DFT results

Compound  Symmetry  Method  Volume [Å³/atom]  experimental value
LaAg6Al6  Immm  r2SCAN  18  -
La2RhIn3  #25  r2SCAN  27  -
LaNi2Al10  #63  r2SCAN  16  -
Cs4TlAg3F12  #229  r2SCAN  18  -
Mn5(PO4)2(P2O7)2  #14  r2SCAN+U  13  -
Rb3K4O2I3  #71  r2SCAN+rVV10  34  -
Mg14AgIn  #123  r2SCAN  22  -
Ba3Au3Sn8  #12  r2SCAN  30  -
La4RuGe  #15  r2SCAN  30  -
sodium yttrium double carbonate  #15  r2SCAN  12  -
Ag2SnTe2  #6  r2SCAN+rVV10  28  -
MgCoIn2  #63  r2SCAN  19  -
Hf4RhZn  P4/mmm  r2SCAN  19  -
Mg5Rh2Pd  #55  r2SCAN  16  -
ScMn2Al10  Cmcm  r2SCAN  16  -
Ba3PdIn3  #12  r2SCAN  35  -
KFe3F9  #38  r2SCAN+U  15  -
La4CeN5  #79  r2SCAN  18  -
Sc5Co4Zn  #123  r2SCAN  16  -
Fe2MnSi  P4/mmm  r2SCAN  12  Fe2MnSi (Fm-3m): volume = 10.92 Å³/atom (diffraction)
KCu2H3S2O10  C2/m  r2SCAN+U  11  -
RbRuHCl6  #2  r2SCAN+rVV10  23  -
Fe3NiP8  P2/m  r2SCAN  13  -
C17H16N2O4  #2  r2SCAN+rVV10  9  -